{"formula": "rhombohedral bismuth(III) iodide", "xc": "r2SCAN+D4", "atomic volume [A^3/atom]": 44, "observed": "volume = 42.23 Å³/atom (diffraction)"}
{"formula": "Tl₂SrO₂", "sg": "P-3m1", "xc": "r²SCAN", "atomic volume [A^3/atom]": 21}
{"formula": "K₂HfSb₂", "sg": "Ibam", "xc": "r²SCAN", "formation enthalpy [eV per atom]": -0.6}
{"formula": "FeCoRh3Sn", "sg": "I4/mmm", "xc": "r²SCAN", "shear modulus μ [GPa]": 53, "Young modulus [GPa]": 146}
{"formula": "CsAg₂AuTe₂", "sg": "C2/c", "xc": "r²SCAN", "atomic volume [A^3/atom]": 33}
{"formula": "MnGaSb2O6", "sg": "P-1", "xc": "r2SCAN+rVV10", "energy above the lowest-energy combination of other phases [meV per atom]": 38}
{"formula": "Bi₂Be₂O₅", "sg": "C2/c", "xc": "HSE06", "formation enthalpy [eV per atom]": -1.8}
{"formula": "Ba3CaSi2O8", "sg": "P-3m1", "xc": "r²SCAN", "magnetization M [μ_B/atom]": 0.0}
{"formula": "NaZn₂InSn", "sg": "P4/nmm", "xc": "r²SCAN", "atomic volume [A^3/atom]": 23}
{"formula": "dysprosium monoarsenide", "sg": "Fm-3m", "xc": "PBE", "remark": "4f moments left out", "magnetization M [μ_B/atom]": 0.0}
{"formula": "Tl₂LuYO₄", "sg": "P3m1", "xc": "HSE06", "calculated direct band gap [eV]": 2.68}
{"formula": "KNaCd₃O₄", "sg": "Cm", "xc": "r²SCAN", "ε∞ (r2SCAN)": 4.60}
{"formula": "K2CdO2", "sg": "I4/mmm", "xc": "r2SCAN+rVV10", "theoretical density [g/cc]": 3.58, "energy above the lowest-energy combination of other phases [meV per atom]": 66, "energy of cohesion [eV per atom]": 3.04}
{"formula": "tetragonal LiYO₂", "xc": "r2SCAN+U", "calculated direct band gap [eV]": 5.03}
{"formula": "TiSiO4", "sg": "I-4", "xc": "r²SCAN", "formation enthalpy [eV per atom]": -3.1}
{"formula": "Pd8Au", "sg": "I4/mmm", "xc": "PBE", "formation enthalpy [eV per atom]": 0.0}
{"formula": "La(OH)₃·H₂O", "sg": "Cm", "xc": "r2SCAN+rVV10", "atomic volume [A^3/atom]": 10}
{"formula": "Pt3S2Br2", "sg": "Immm", "xc": "r2SCAN+rVV10", "magnetization M [μ_B/atom]": 0.0}
{"formula": "KFeTi₂O₆", "sg": "Imm2", "xc": "r²SCAN", "calculated direct band gap [eV]": 2.10}
{"formula": "Pd3Zn4", "sg": "R-3", "xc": "r²SCAN", "theoretical density [g/cc]": 9.85, "energy above the lowest-energy combination of other phases [meV per atom]": 28, "energy of cohesion [eV per atom]": 3.10, "density of states at the Fermi level [per eV per atom]": 0.27}
{"formula": "Ni₃Pt₃GeSi₂", "sg": "P-62m", "xc": "r²SCAN", "magnetization M [μ_B/atom]": 0.0}
{"formula": "HfMoSi", "sg": "P-62m", "xc": "PBE", "theoretical density [g/cc]": 10.08, "energy above the lowest-energy combination of other phases [meV per atom]": 74, "energy of cohesion [eV per atom]": 6.38, "density of states at the Fermi level [per eV per atom]": 1.18}
{"formula": "rubidium aluminium tungstate", "sg": "P-1", "xc": "DD-r2SCANH with spin-orbit coupling", "difference between the lowest direct and fundamental band gaps (E_dir − Eg) in DD-r2SCANH [eV]": 0.05}
{"formula": "cesium strontium iodide", "sg": "Pnma", "xc": "r2SCAN+rVV10", "atomic volume [A^3/atom]": 46}